When rock-salt MgS is calculated with vdW-DF2, the isotropic shear modulus is 48.0 GPa, the isotropic Young's modulus is 117 GPa, the isotropic Poisson's ratio is 0.216, the elastic constant C11 is 119 GPa, the elastic constant C12 is 43.1 GPa and the elastic constant C13 is 43.1 GPa. When KBr (Fm-3m) is measured, the shear modulus is 7.83 GPa (rock salt, 298 K, Hill average of single-crystal constants, ultrasonic pulse), the Young's modulus is 27.4 GPa, the Poisson's ratio is 0.283 (NaCl structure, polycrystal, 298 K, Voigt-Reuss-Hill average of single-crystal constants, from single-crystal elastic constants), the C11 is 34.6 GPa (rock-salt, single crystal, 293 K) and the C12 is 5.8 GPa (cubic, single crystal, 298 K). When rock-salt KBr is calculated with LAK, the isotropic shear modulus is 9.75 GPa, the isotropic Young's modulus is 25.1 GPa, the isotropic Poisson's ratio is 0.286, the elastic constant C11 is 48.0 GPa, the elastic constant C12 is 5.3 GPa and the elastic constant C13 is 5.3 GPa. Experimentally, EuO (Fm-3m) has a C11 of 192 GPa (78 K) and a C12 of 42.5 GPa (78 K). We ran optB86b-vdW on rock-salt EuO and found that its isotropic shear modulus is 67.9 GPa, its isotropic Young's modulus is 168 GPa, its isotropic Poisson's ratio is 0.241, its elastic constant C11 is 230 GPa, its elastic constant C12 is 47.4 GPa and its elastic constant C13 is 47.4 GPa. In the lab, HfC (Fm-3m) shows a shear modulus of 179 GPa (rock salt), a Young's modulus of 410 GPa (ceramic), a Poisson's ratio of 0.17 (rock salt), a C11 of 500 GPa and a C12 of 114 GPa (B1 NaCl, 298 K). When rock-salt HfC (Fm-3m) is calculated with r2SCAN0, the isotropic shear modulus is 210 GPa, the isotropic Young's modulus is 494 GPa, the isotropic Poisson's ratio is 0.175, the elastic constant C11 is 541 GPa, the elastic constant C12 is 109 GPa and the elastic constant C13 is 109 GPa. Experimentally, Ta2AlC (P63/mmc) has a shear modulus of 121 GPa (polycrystal, experiment), a Young's modulus of 292 GPa (211 MAX phase) and a Poisson's ratio of 0.2 (211 MAX phase). When Ta2AlC MAX phase (P63/mmc) is calculated with DFT (LDA), the isotropic shear modulus is 134 GPa, the isotropic Young's modulus is 333 GPa, the isotropic Poisson's ratio is 0.240, the elastic constant C11 is 372 GPa, the elastic constant C12 is 126 GPa and the elastic constant C13 is 143 GPa. We ran HSEsol on CdI2-type CoBr2 and found that its isotropic shear modulus is 8.49 GPa, its isotropic Young's modulus is 21.1 GPa, its isotropic Poisson's ratio is 0.244, its elastic constant C11 is 68.3 GPa, its elastic constant C12 is 21.6 GPa and its elastic constant C13 is 2.0 GPa. Experiment gives UO2 (Fm-3m) a shear modulus of 87 GPa (ceramic, 298 K), a Young's modulus of 192.9 GPa (ceramic, 298 K, sample density 10.37 g/cm3), a Poisson's ratio of 0.3, a C11 of 389 GPa (uraninite, 298 K) and a C12 of 121 GPa (single crystal, 300 K). When cubic UO2 (#225) is calculated with r2SCAN+rVV10, the isotropic shear modulus is 89.4 GPa, the isotropic Young's modulus is 234 GPa, the isotropic Poisson's ratio is 0.309, the elastic constant C11 is 376 GPa, the elastic constant C12 is 118 GPa and the elastic constant C13 is 118 GPa. When Be3Al2Si6O18 (P6/mcc) is measured, the shear modulus is 79.15 GPa (beryl, single crystal, 298 K, sample of density 2.698 g/cm3, Hill average from single-crystal elastic constants, ultrasonic pulse), the Poisson's ratio is 0.309 (beryl, single crystal, 298 K, sample of density 2.698 g/cm3, Hill average from single-crystal elastic constants, ultrasonic pulse), the C11 is 280 GPa (beryl, single crystal, 298 K), the C12 is 123.8 GPa (beryl, single crystal, 298 K) and the C13 is 114.5 GPa (beryl, single crystal, 298 K). We ran DFT-PBE on hexagonal Be3Al2Si6O18 (#192) and found that its isotropic shear modulus is 72.2 GPa, its isotropic Young's modulus is 190 GPa, its isotropic Poisson's ratio is 0.313, its elastic constant C11 is 285 GPa, its elastic constant C12 is 121 GPa and its elastic constant C13 is 112 GPa. Experiment gives TaV2 (Fd-3m) a shear modulus of 47.8 GPa (10 K, resonant ultrasound spectroscopy) and a Poisson's ratio of 0.375 (300 K, resonant ultrasound spectroscopy). Experiment gives TaV2 (alloy, Im-3m) a Young's modulus of 143.8 GPa (295 K, resonant ultrasound spectroscopy). When C15 TaV2 (#227) is calculated with optB86b-vdW, the isotropic shear modulus is 35.1 GPa, the isotropic Young's modulus is 99.6 GPa, the isotropic Poisson's ratio is 0.419, the elastic constant C11 is 264 GPa, the elastic constant C12 is 176 GPa and the elastic constant C13 is 176 GPa. Experiment gives KMgF3 (Pm-3m) a shear modulus of 47 GPa (cubic perovskite), a Poisson's ratio of 0.234 (perovskite, single crystal, 298 K, Hill average of single-crystal constants, ultrasonic pulse), a C11 of 138.5 GPa (298 K, ultrasonic pulse superposition) and a C12 of 43.6 GPa. When parascandolaite (KMgF3) is calculated with SCAN, the isotropic shear modulus is 54.9 GPa, the isotropic Young's modulus is 135 GPa, the isotropic Poisson's ratio is 0.230, the elastic constant C11 is 163 GPa, the elastic constant C12 is 43.6 GPa and the elastic constant C13 is 43.6 GPa. When BaZrO3 (Pm-3m) is measured, the shear modulus is 97.2 GPa (polycrystal, 96% dense, 298 K), the Young's modulus is 240.5 GPa (polycrystal, 96% dense, 298 K) and the Poisson's ratio is 0.237 (polycrystal, 96% dense, 298 K). We ran RPBE on cubic perovskite BaZrO3 and found that its isotropic shear modulus is 86.8 GPa, its isotropic Young's modulus is 215 GPa, its isotropic Poisson's ratio is 0.241, its elastic constant C11 is 266 GPa, its elastic constant C12 is 74.8 GPa and its elastic constant C13 is 74.8 GPa. Experimentally, Bi12TiO20 (I23) has a C11 of 112 GPa (295 K, piezoelectric resonance) and a C12 of 28 GPa (295 K). When cubic Bi12TiO20 (#197) is calculated with revPBE, the isotropic shear modulus is 16.7 GPa, the isotropic Young's modulus is 43.9 GPa, the isotropic Poisson's ratio is 0.314, the elastic constant C11 is 83.3 GPa, the elastic constant C12 is 17.2 GPa and the elastic constant C13 is 17.2 GPa. When mullite-type BiMn2O5 is calculated with HSE06+D3, the isotropic shear modulus is 79.0 GPa, the isotropic Young's modulus is 203 GPa, the isotropic Poisson's ratio is 0.283, the elastic constant C11 is 172 GPa, the elastic constant C12 is 113 GPa and the elastic constant C13 is 92.5 GPa. We ran rev-vdW-DF2 on orthorhombic Re2P (#62) and found that its isotropic shear modulus is 187 GPa, its isotropic Young's modulus is 467 GPa, its isotropic Poisson's ratio is 0.245, its elastic constant C11 is 640 GPa, its elastic constant C12 is 207 GPa and its elastic constant C13 is 193 GPa. When NiSi (Pnma) is measured, the Young's modulus is 132 GPa (average in polycrystalline thin film). We ran vdW-DF2 on MnP-type NiSi (#62) and found that its isotropic shear modulus is 65.1 GPa, its isotropic Young's modulus is 166 GPa, its isotropic Poisson's ratio is 0.272, its elastic constant C11 is 206 GPa, its elastic constant C12 is 109 GPa and its elastic constant C13 is 76.3 GPa. Experiment gives Mg3Al2Si3O12 (Ia-3d) a shear modulus of 90 GPa (garnet, 298 K), a Poisson's ratio of 0.27 (pyrope, 298 K), a C11 of 295 GPa (pyrope, garnet, single crystal, 298 K) and a C12 of 111.1 GPa (pyrope, garnet, single crystal, 298 K). We ran LAK on Mg3Al2Si3O12 garnet and found that its isotropic shear modulus is 91.3 GPa, its isotropic Young's modulus is 233 GPa, its isotropic Poisson's ratio is 0.277, its elastic constant C11 is 300 GPa, its elastic constant C12 is 111 GPa and its elastic constant C13 is 111 GPa. In experiments on Ca3Cr2Si3O12 (Ia-3d), the shear modulus is 92 GPa (uvarovite, garnet, single crystal, 298 K), the C11 is 304 GPa (uvarovite, garnet, single crystal, 298 K) and the C12 is 91 GPa (uvarovite, garnet, single crystal, 298 K). We ran optB88-vdW on uvarovite (Ca3Cr2Si3O12) and found that its isotropic shear modulus is 89.0 GPa, its isotropic Young's modulus is 224 GPa, its isotropic Poisson's ratio is 0.257, its elastic constant C11 is 292 GPa, its elastic constant C12 is 83.8 GPa and its elastic constant C13 is 83.8 GPa. In experiments on MoSe2 (P63/mmc), the C11 is 191 GPa (single crystal, micro-Brillouin light scattering) and the C12 is 49 GPa (single crystal, micro-Brillouin light scattering). When 2H-MoSe2 is calculated with revPBE+D3, the isotropic shear modulus is 52.6 GPa, the isotropic Young's modulus is 125 GPa, the isotropic Poisson's ratio is 0.192, the elastic constant C11 is 197 GPa, the elastic constant C12 is 41.0 GPa and the elastic constant C13 is 18.0 GPa. When MgO (Fm-3m) is measured, the shear modulus is 130.2 GPa (experimental value quoted from Sinogeikin and Bass), the Young's modulus is 320 GPa (cubic), the Poisson's ratio is 0.18 (cubic), the C11 is 297 GPa (rocksalt, 298 K) and the C12 is 95.1 GPa (periclase, single crystal, 298 K). We ran MS2 on cubic MgO (#225) and found that its isotropic shear modulus is 134 GPa, its isotropic Young's modulus is 316 GPa, its isotropic Poisson's ratio is 0.184, its elastic constant C11 is 311 GPa, its elastic constant C12 is 95.0 GPa and its elastic constant C13 is 95.0 GPa. Measurements on Fe3Al2Si3O12 (Ia-3d) find a shear modulus of 95.4 GPa (almandine), a Young's modulus of 241.8 GPa (almandine), a Poisson's ratio of 0.27 (almandine), a C11 of 304.8 GPa (almandine garnet, single crystal, 293 K, natural garnet) and a C12 of 112.3 GPa (almandine garnet, single crystal, 293 K, natural garnet). We ran B3LYP on Fe3Al2Si3O12 (Ia-3d) and found that its isotropic shear modulus is 87.9 GPa, its isotropic Young's modulus is 224 GPa, its isotropic Poisson's ratio is 0.274, its elastic constant C11 is 288 GPa, its elastic constant C12 is 104 GPa and its elastic constant C13 is 104 GPa. When orthorhombic BaMnF4 (#36) is calculated with AM05, the isotropic shear modulus is 21.3 GPa, the isotropic Young's modulus is 56.6 GPa, the isotropic Poisson's ratio is 0.328, the elastic constant C11 is 126 GPa, the elastic constant C12 is 37.3 GPa and the elastic constant C13 is 56.2 GPa. Experimentally, PbSe (Fm-3m) has a shear modulus of 25.9 GPa (clausthalite), a Young's modulus of 64.8 GPa, a Poisson's ratio of 0.29 (300 K, ultrasonic pulse-echo), a C11 of 123.7 GPa (300 K) and a C12 of 19 GPa (cubic). We ran LAK on B1 PbSe and found that its isotropic shear modulus is 26.7 GPa, its isotropic Young's modulus is 67.1 GPa, its isotropic Poisson's ratio is 0.254, its elastic constant C11 is 106 GPa, its elastic constant C12 is 15.4 GPa and its elastic constant C13 is 15.4 GPa. We ran RPBE on hexagonal Ce7Ni3 (#186) and found that its isotropic shear modulus is 17.2 GPa, its isotropic Young's modulus is 43.4 GPa, its isotropic Poisson's ratio is 0.260, its elastic constant C11 is 51.9 GPa, its elastic constant C12 is 19.3 GPa and its elastic constant C13 is 17.0 GPa. We ran DFT-PBEsol on Tb3Fe5O12 garnet and found that its isotropic shear modulus is 69.7 GPa, its isotropic Young's modulus is 183 GPa, its isotropic Poisson's ratio is 0.312, its elastic constant C11 is 258 GPa, its elastic constant C12 is 115 GPa and its elastic constant C13 is 115 GPa. When post-perovskite CaPtO3 is calculated with r2SCAN+rVV10, the isotropic shear modulus is 82.9 GPa, the isotropic Young's modulus is 215 GPa, the isotropic Poisson's ratio is 0.297, the elastic constant C11 is 382 GPa, the elastic constant C12 is 108 GPa and the elastic constant C13 is 75.2 GPa. When cubic LaRu4P12 (#204) is calculated with rev-vdW-DF2, the isotropic shear modulus is 102 GPa, the isotropic Young's modulus is 254 GPa, the isotropic Poisson's ratio is 0.245, the elastic constant C11 is 301 GPa, the elastic constant C12 is 98.9 GPa and the elastic constant C13 is 98.9 GPa. When orthorhombic YAlO3 (#62) is calculated with DFT (LDA), the isotropic shear modulus is 125 GPa, the isotropic Young's modulus is 315 GPa, the isotropic Poisson's ratio is 0.258, the elastic constant C11 is 321 GPa, the elastic constant C12 is 143 GPa and the elastic constant C13 is 146 GPa. In the lab, GaN (P63mc) shows a shear modulus of 120 GPa (isotropic average), a Young's modulus of 294 GPa, a Poisson's ratio of 0.23 (biaxial strain, survey of literature data, x-ray lattice strain), a C11 of 390 GPa (298 K), a C12 of 145 GPa (298 K) and a C13 of 106 GPa (wurtzite). When α-GaN is calculated with OFR2, the isotropic shear modulus is 106 GPa, the isotropic Young's modulus is 268 GPa, the isotropic Poisson's ratio is 0.261, the elastic constant C11 is 342 GPa, the elastic constant C12 is 128 GPa and the elastic constant C13 is 90.5 GPa. In the lab, LaAg (Pm-3m) shows a C11 of 60.3 GPa (270 K, elastic constant measurement) and a C12 of 43.2 GPa (270 K, elastic constant measurement). When CsCl-type LaAg (#221) is calculated with DFT-PBEsol, the isotropic shear modulus is 14.8 GPa, the isotropic Young's modulus is 40.9 GPa, the isotropic Poisson's ratio is 0.383, the elastic constant C11 is 68.0 GPa, the elastic constant C12 is 53.6 GPa and the elastic constant C13 is 53.6 GPa. We ran r2SCAN+U on orthorhombic YTiO3 and found that its isotropic shear modulus is 76.4 GPa, its isotropic Young's modulus is 202 GPa, its isotropic Poisson's ratio is 0.321, its elastic constant C11 is 311 GPa, its elastic constant C12 is 159 GPa and its elastic constant C13 is 158 GPa. When CuH (P63mc) is calculated with DFT-r2SCAN, the isotropic shear modulus is 36.9 GPa, the isotropic Young's modulus is 100 GPa, the elastic constant C12 is 93.4 GPa, the elastic constant C13 is 95.6 GPa, the elastic constant C33 is 169 GPa and the elastic constant C44 is 37.7 GPa. When crednerite (CuMnO2) is calculated with RPBE, the isotropic shear modulus is 36.2 GPa, the isotropic Young's modulus is 94.7 GPa, the isotropic Poisson's ratio is 0.307, the elastic constant C11 is 66.0 GPa, the elastic constant C12 is 38.6 GPa and the elastic constant C13 is 45.9 GPa.